According to r2SCAN meta-GGA, the HfRhCu2 (110) surface (I4/mmm) has a surface formation energy of 2.14 J m-2.
At the r2SCAN meta-GGA level, CsHgBr2Cl (P4/mmm) shows a formation energy per atom of -1.25 eV atom⁻¹.
According to r2SCAN meta-GGA, Ruddlesden–Popper Ba3Zr2O7 has a volume per atom of 16.1 Å^3/atom.
According to r2SCAN meta-GGA, Ti8NbV15O56 (R3) has a formation energy per atom of -2.76 eV atom⁻¹.
According to the study of adsorption in BEEF-vdW (on RPBE's structures), the (103) surface of TbNiP2 (I-4m2) has a Bayesian error estimate σ for the adsorption energy of hydrogen (BEEF-vdW) of 0.09 eV, a Bayesian error estimate σ for the adsorption energy of sulfur (BEEF-vdW) of 0.12 eV and a BEEF-vdW ensemble standard deviation of E_ads(H) − E_ads(S) of 0.14 eV.
According to r2SCAN meta-GGA, B2 PrMg has a volume per atom of 30.1 Å^3/atom. In experiments on it, the volume is 29.21 Å³/atom (diffraction).
At the HSE06 with spin-orbit coupling where it matters, over all directions level, CuInMo2O8 (C2/c) (carriers: electrons) shows a conduction-band effective mass of 1.74 mₑ.
At the an optimally tuned hybrid (PBE-based) level, Cu2ZrSeS2 (C2/m) shows a tuned short-range Hartree–Fock exchange fraction of 24.8 % and a Wannier function spread (tuning orbital) of 0.64 Å².
At the r2SCAN+rVV10 level, TbCu3Te3 (R-3) shows a mass per unit volume of 7.42 g/cm^3 and a decomposition energy (negative if stable) of 39 meV atom⁻¹. When TbCu3Te3 (trigonal, P-3) is measured, the density is 7.083 g/cm³ (pycnometric).
According to r2SCAN meta-GGA, the (120) surface of Mo2O5 (I-4) has a vacuum work function of 4.70 eV.
According to r2SCAN meta-GGA, SrAu3Zn2 (Cmcm) has a formation energy per atom of -0.55 eV atom⁻¹.
According to DFT (HSE06), rock-salt MnS (start: HSE06) has a HSE06 starting-point band gap for G0W0 of 2.83 eV.
According to r2SCAN meta-GGA, the (112) surface of LaAgSb2 (P4/nmm) has a surface formation energy of 0.75 J m-2.
According to r2SCAN meta-GGA, HeNb10Si6 (P-62m) (nonmagnetic calculation) has a mass per unit volume of 6.94 g/cm^3, a cohesive energy of 5.90 eV atom⁻¹ and a density of states at the Fermi level of 0.31 per eV per atom.
At the r2SCAN meta-GGA level, Y3Mg3N (Fd-3m) shows a mass per unit volume of 3.73 g/cm^3, a decomposition energy (negative if stable) of 61 meV atom⁻¹, a cohesive energy of 3.76 eV atom⁻¹ and a density of states at the Fermi level of 0.49 per eV per atom.
At the r2SCAN meta-GGA level, a neutral missing Fe atom (v_Fe) in Ta3MnFe8 (P3m1) shows a net magnetic moment of the vacancy supercell relative to the pristine supercell of -2.71 Bohr magnetons.
According to r2SCAN+rVV10, AsSe2 (C2) has a computed band gap of 1.28 eV.
According to B3LYP, MnSn15O32 (Fmmm) has a formation energy per atom of -1.66 eV atom⁻¹.
According to r2SCAN+rVV10, LiCa4Ni (C2/c) has a volume per atom of 31.2 Å^3/atom.
At the r2SCAN meta-GGA level, the TiV2N (041) surface (C2221) shows a vacuum work function of 3.43 eV.
At the r2SCAN meta-GGA level, Y2Fe2Ga2C (C2/m) shows an equilibrium crystal shape (ECS) elongation of 1.05, an equilibrium morphology flatness of 1.217, a fractional area of the dominant set of symmetry-equivalent faces on the Wulff polyhedron of 24 %, a ⟨γ⟩_Wulff of 1.45 J m-2, a nanoparticle formation energy (size 5 nm) of -0.257 eV atom⁻¹ and a degree of sphericity of the equilibrium crystal habit of 0.92.
At the r2SCAN meta-GGA level, K2ZrGe2O7 (C2/c) shows a computed band gap of 4.82 eV.
At the the study of a defect (r2SCAN, against HSE06's band edges) level, a Pd dopant on an Y site (Pd_Y) in YWN3 (C2/c) shows a ΔEf of the defect at midgap under optimal growth conditions for its formation of 5.14 eV.
According to r2SCAN meta-GGA, the Y4O4S3 (101) surface (Amm2) has a surface formation energy of 0.99 J m-2.
At the r2SCAN meta-GGA level, a neutral N vacancy in LiHf2N3 (Immm) shows a net magnetic moment of the vacancy supercell relative to the pristine supercell of 0.00 Bohr magnetons.
According to r2SCAN meta-GGA, MnFeAl (P63/mmc) has a rigidity modulus of 89 GPa and an E-modulus of 220 GPa.
At the r2SCAN meta-GGA level, Sr2BiSbO6 (R-3) shows a total magnetic moment per atom of 0.00 μ_B/atom.
At the r2SCAN+U level, Ca12Fe4Al4Zr7GeSi4O48 (P1) shows a highest magnetic moment on any atom of 3.78 Bohr magnetons, a magnetic polarization J of 0.00 T and an energy of the lowest non-ferromagnetic order relative to the ferromagnetic state of -10 meV per magnetic atom.
According to r2SCAN meta-GGA, orthorhombic perovskite CaCrO3 has a compression modulus of 196 GPa. In experiments on CaCrO3 (Pnma), the bulk modulus is 189 GPa (perovskite, 298 K, high-pressure x-ray diffraction).
According to DFT (PBEsol), CaScBi (I4/mmm) has a formation energy per atom of -0.72 eV atom⁻¹.
According to r2SCAN meta-GGA, the (001) facet of umangite (Cu3Se2) has a surface formation energy of 0.41 J m-2.
According to r2SCAN meta-GGA, Li2HfMoO6 (Pc) has a formation energy per atom of -2.65 eV atom⁻¹.